At the optPBE-vdW level, Cu2HgSnSe3Te (space group Cm) shows a density of states N(E) averaged over approximately E_F ± 0.4 eV of 0.165 states/eV per atom.

According to TASK, the (0 1 0) MgPb₃S₃Se surface (space group Cm) (film 8.2 angstroms in thickness) has a conduction band minimum below the vacuum level of 2.27 eV.

According to TASK, BFe₂Ni (space group Pnma) has a density of states N(E) averaged over approximately E_F ± 0.4 eV of 0.527 states/eV per atom, a degree of spin polarisation around E_F of -48.22 % and a maximum atom-resolved spin moment of 2.574 μB.

At the EAM (force field) level, the (0 1 0) Co₂CuPt₂ surface (space group Imm2) (film 5.4 angstroms in thickness) shows a γ_surf of 2.35 J m-2.

At the PBEsol+SOC level, the (1 0 0) EuSn₂Zn₂ surface (space group P4/nmm) (film 4.5 angstroms in thickness) shows a work function Φ of 4.10 eV.

According to GGA-PBEsol, Ca2Cu2PAs (space group P-6m2) has a lowest zone-centre optic mode frequency (negative when imaginary) of 92.23 cm⁻¹.

When SnS (Pnma) is measured, the ionisation energy is 4.71 eV (single crystal, (100) face, XPS valence band edge and secondary electron cutoff). At the LAK level, the (1 0 0) tin monosulfide surface (space group I4/m) (film 11.1 angstroms in thickness) shows an IP of 5.28 eV.

At the HSE12s level, In₃Se₄ (space group R3̄m) shows a density of states N(E) averaged over approximately E_F ± 0.4 eV of 0.153 states/eV per atom.

According to GGA-PBEsol, V_S (q = 0) (site 3 of 6) in S₆SeZn₇ (space group R3m) (vs. pure elements, 42 atoms/cell) has a formation energy of 3.75 eV.

According to HSE12s, the (100) surface of TiW3N4 (space group Imm2) (4.3 Å film) (remark: doubtful: it includes the strain energy of another functional's geometry) has a γ_surf of 2.98 J m-2.

According to GGA-PBEsol, Sb_Se in Br₃Gd₅O₁₀Se₂ (space group C2/m) (substituted fraction x = 1/4) has a computed maximum bandgap in the neighbourhood of the Fermi energy of 2.275 eV.

According to HISS, the (100) surface of LiYS2 (space group I41/amd) (10.8 Å film) has a computed band-gap energy of 3.52 eV.

According to r²SCAN, the (1 0 0) CaCuP₂ surface (space group Cmcm) (film 10.2 angstroms in thickness) has a mean NN distance of 2.458 angstrom, a film thickness (nucleus to nucleus) of 8.342 angstrom and a shortest interatomic distance of 2.265 angstrom.

At the PET-OMat-S (machine-learned potential) level, the (100) surface of RbCrI3 (space group C2/m) (6.8 Å film) shows a γ_surf of 0.05 J m-2.

At the GFN1-xTB (tight binding) level, CGe₅Si₂ (space group Cmm2) shows a density of states N(E) averaged over approximately E_F ± 0.4 eV of 0.250 states/eV per atom.

At the TASK level, the (0 1 0) AuInTe₃Zr surface (space group P2₁/m) (film 8.1 angstroms in thickness) shows a computed direct gap E_g,dir of 1.173 eV.

At the AM05 level, SrSnO3 (space group Cmcm) (remark: doubtful: it includes the strain energy of another functional's geometry) shows a formation energy per atom of -2.17 eV/atom.

At the PBEsol+DMFT level, Cd_Cu in Co₂CuHf₃ (space group P4/mmm) (substituted fraction x = 1/4) shows a maximum long-time d-shell magnetic moment in the paramagnetic phase of 0.513 μB and a maximum instantaneous local moment of a d shell of 1.505 μB.

According to GGA-PBEsol, Hf_Nb in N₃NbSr₂ (space group C2/c) (substituted fraction x = 1/4) has an energy of substitution of 1.24 eV.

At the r²SCAN level, the (11-20) surface of AgTlO2 (space group R-3m) (5.1 Å film) shows a mean NN distance of 2.065 angstrom, a film thickness (nucleus to nucleus) of 3.418 angstrom and a shortest interatomic distance of 2.033 angstrom.

At the r²SCAN level, the (1 1 0) CsCl-type neptunium arsenide surface (film 14.6 angstroms in thickness) shows a density of states N(E) averaged over approximately E_F ± 0.2 eV of 0.973 states/eV per atom, a degree of spin polarisation around E_F of 83.78 % and a maximum atom-resolved spin moment of 3.985 μB.

According to PET-OMat-S (machine-learned potential), Pb_Al (next to 11 Al, 2 Cu, 1 Ir and 1 Ru) in Al₈Cu₂IrRu (space group C222) (substituted fraction x = 1/24) has an energy of substitution of 1.25 eV.

According to HSE, the (1 0 0) AsLaPdRhSb surface (space group P4/nmm) (film 4.5 angstroms in thickness) has a work function Φ of 3.88 eV.

At the HISS+SOC level, the (1 1 0) BiGaZn surface (space group F4̄3m) (film 13.9 angstroms in thickness) shows a computed band-gap energy of 0.00 eV.